DFT results

orthorhombic O5 Ta2 (010) surface (Cmmm), t_film = 6.6 Å / LAK / E_vac − E_VBM: 5.91 eV
orthorhombic C1 Si2 (Fddd) / PET-OMat-S (machine-learned potential) / volume per atom: 13.2 A^3/atom
LaIrGe3 (I4mm) / rev-vdW-DF2 / mean density of states in a window of roughly ±0.4 eV centred on E_F: 0.317 states/eV per atom
orthorhombic Ge3 Si2 Sn1 (Imm2), neutral V_Ge (next to 2 Ge and 2 Sn), 30-atom host supercell, chemical potentials taken from the elemental phases / PBEsol (remark: doubtful: it includes the strain energy of another functional's geometry) / defect formation enthalpy ΔH_f: 1.86 eV
orthorhombic Nb1 Si6 Ta2 (C222) / LDA (remark: doubtful: it includes the strain energy of another functional's geometry) / formation energy referenced to the P6222 phases of TaSi2 and NbSi2: -0.806 meV per atom
monoclinic Mo1 Se1 Te1 (C2/m) / r²SCAN+D3(BJ) / ΔE_f: -0.52 eV per atom
FeTeS (Pmn21), (100) surface, 3.6 Å film / PBEsol (remark: doubtful) / surface energy per unit area: 0.92 J/m2
orthorhombic Mn1 Nb1 P1 (Pnma) / PBE / mean density of states in a window of roughly ±0.4 eV centred on E_F: 0.812 states/eV per atom / electron spin polarization in an energy window around E_F: -40.47 % / maximum local spin moment: 1.154 Bohr magnetons [lab value: ordered moment = 1.2 μB (orthorhombic Pnma, for Mn, earlier magnetic structure determination)]
MgCdSSe (P3m1), (11-20) surface, 12.5 Å film / PBE+D3(BJ) / surface energy per unit area: 0.60 J/m2
monoclinic Ge1 Se6 Sn2 (C2/m), isolated sheet, 1 layer thick / PBE+D3(BJ) / E_vac − E_CBM: 5.42 eV
KSb2 (Fd-3m), neutral K vacancy, 24-atom cell / PBEsol (remark: doubtful: the k-mesh, or the interpolation on it, may be too coarse) / mean density of states in a window of roughly ±0.4 eV centred on E_F: 0.279 states/eV per atom
monoclinic Al3 Au1 Co2 Cu1 In3 (Pm) / revPBE / calculated electronic band gap: 0.00 eV
monoclinic ordered BiSbSe1.5Te1.5 (Cm) / PBE+D3(BJ) / lattice parameter a: 7.286 Å / lattice parameter b: 4.206 Å / lattice parameter c: 19.58 Å / density ρ: 7.147 g/cm^3 / average nearest-neighbour interatomic distance: 2.978 Å / average distance between Te and its 3 nearest neighbours: 3.003 Å
B2 AlFe (110) surface, t_film = 8.0 Å / PBEsol / surface energy per unit area: 2.20 J/m2
triclinic Al3 As5 Ga3 Sb1 (P1), neutral V_As (site 2 of 5), 24-atom host supercell, chemical potentials taken from the elemental phases / MACE-MPA-0 (machine-learned potential) / defect formation enthalpy ΔH_f: 3.05 eV
cubic Eu1 Pb3 Te4 (Pm-3m), Sb_Te (next to 6 Pb), x_Sb = 12.5% / PBE / lattice parameter a: 6.552 Å / avg. dopant–NN distance (6 neighbors): 3.219 Å / lattice volume change on a per-atom basis: -1.008 %
rocksalt AlN (110) surface, t_film = 21.5 Å / PBEsol / average nearest-neighbour interatomic distance: 1.991 Å / slab thickness d between the centres of the outermost atoms: 19.94 Å / smallest interatomic separation: 1.927 Å
trigonal In1 N3 Sc1 Y1 (P3m1), Sr_Sc, 1 out of 4 / PBE0 / calculated gap between the highest occupied and lowest unoccupied levels: 0.000 eV
Co3AlFe2 (P-3m1) / PBE / density ρ: 7.549 g/cm^3 / average nearest-neighbour interatomic distance: 2.453 Å / lattice parameter a: 4.022 Å / lattice parameter c: 4.954 Å / average distance between Al and its 8 nearest neighbours: 2.479 Å / average distance between Fe and its 8 nearest neighbours: 2.463 Å
ilmenite NiTiO3 (R-3) / HSE06 (remark: not the ground state) / calculated electronic band gap: 3.71 eV
monoclinic Ga1 O3 Sc1 (100) surface (C2/m), t_film = 6.3 Å / PBE / E_vac − E_CBM: 3.09 eV
orthorhombic Al3 As2 B1 Sb2 (Pmm2), Ge_B, 1 out of 4 / PBE (remark: doubtful) / net spin magnetic moment per cell: 0.260 Bohr magnetons / maximum local spin moment: 0.040 Bohr magnetons
SrCaO2 (P-6m2), (11-20) surface, 3.4 Å film / PBE+D3(BJ) (remark: doubtful: it includes the strain energy of another functional's geometry) / surface energy per unit area: 0.95 J/m2
LuSi2TaO8 (I-4), neutral O vacancy (site 1 of 2), 24-atom cell, from the pure elements / RPBE (remark: doubtful: it includes the strain energy of another functional's geometry) / defect formation enthalpy ΔH_f: 5.02 eV